Formula & Symmetry & Case & measured & Method & Remark & Result \\
\hline
h-BN & P6$_3$/mmc, No. 194 & atomically thin sheet, number of layers: 3 & BN (hexagonal (h-BN), P63/mmc): smallest direct gap 6.45 eV (film, doped, 300 K, photocurrent excitation spectroscopy) & HSEsol & - & computed lowest direct bandgap 6.023 eV \\
calcium titanate-type MgAl$_2$O$_4$ & - & palladium-on-aluminum substitution ($\mathrm{Pd_{Al}}$), site fraction 1/12 & - & PBEsol & - & net magnetic moment of the simulation cell (spin only) 1 Bohr magnetons; largest atomic spin magnetic moment 0.547 Bohr magnetons \\
AgBi$_2$O$_3$F & P2$_1$/m, No. 11 & calcium-on-silver substitution ($\mathrm{Ca_{Ag}}$), site fraction 1/4 & - & LDA & doubtful: it includes the strain energy of another functional's geometry & substitutional energy -4.27 eV \\
(10-10) BaAg$_2$Al surface & R-3m, No. 166 & t$_{film}$ = 7.9 Å & - & PBEsol & - & computed energy gap 0.00 eV \\
Sr$_3$IrO$_6$ & R-3, No. 148 & sulfur-on-oxygen substitution ($\mathrm{S_{O}}$) (site 1 of 2), site fraction 1/24 & - & revPBE0 & not the ground state & computed maximum bandgap in the neighbourhood of the Fermi energy 2.604 eV; computed electronic gap between occupied and empty levels 2.604 eV; net magnetic moment of the simulation cell (spin only) 12 Bohr magnetons; largest atomic spin magnetic moment 1.499 Bohr magnetons \\
BeCd4Te5 & Imm2 & (100) surface, 8.9 Å film & - & PBEsol & - & ionization potential (IP) 5.32 eV \\
Li$_2$SeI$_6$ & R-3, No. 148 & atomically thin sheet, 1-layer slab & - & HISS+SOC & - & computed energy gap 2.54 eV \\
Ca$_4$PBr$_5$ & C2/m, No. 12 & antimony-on-phosphorus substitution ($\mathrm{Sb_{P}}$), site fraction 1/4 & - & PBEsol & - & substitutional energy 0.94 eV \\